silicon(IV) selenide [No. 122]
functional: DFT-LDA
lowest zone-center optical phonon frequency (negative if imaginary): 66.89 cm^-1

SbBN$_{2}$ [No. 146]
functional: PBE+D3(BJ)
atomic volume: 15.4 A^3/atom

CoRu [No. 194]
functional: DFT-LDA
remark: doubtful
Fermi-surface average of v$_{F}$: 2.968 10⁵ m/s

Zn$_{2}$PBr [No. 156]
functional: HSE06 hybrid DFT
calculated bandgap: 0.49 eV

Cs$_{3}$CoBr$_{5}$ [No. 140], +1% biaxial strain in the (001) plane
functional: DFT-LDA
atomic volume: 35.3 A^3/atom
experimental value: unstrained Cs3CoBr5 (I4/mcm): volume = 37.39 Å³/atom (diffraction)

ordered W$_{0.5}$Mo$_{0.5}$Si$_{2}$ [No. 123], +1% uniaxial strain along [110]
functional: GGA-PBEsol
average transverse strain: -0.128 %

Pb$_{4}$S$_{2}$SeTe [No. 156]
functional: HSE06 hybrid DFT
calculated bandgap: 1.37 eV

GeSiO4 [P63]
functional: HSE06@PBE
calculated direct band gap: 6.384 eV

MgHfTiO$_{5}$ [No. 38], -2% biaxial strain in the (100) plane
functional: SevenNet-0 (machine-learned potential)
atomic volume: 12.3 A^3/atom

LiAg3O2 [R-3m]
functional: MACE-MPA-0 (machine-learned potential)
elastic stiffness c44: 8.88 GPa

HfZrTaSe$_{6}$, freestanding sheet
functional: GGA-PBEsol
workfunction: 4.98 eV

AlScO3 [Pm-3m]
functional: GGA-PBE
remark: without LO-TO splitting
ω$_{max}$(Γ): 837 cm^-1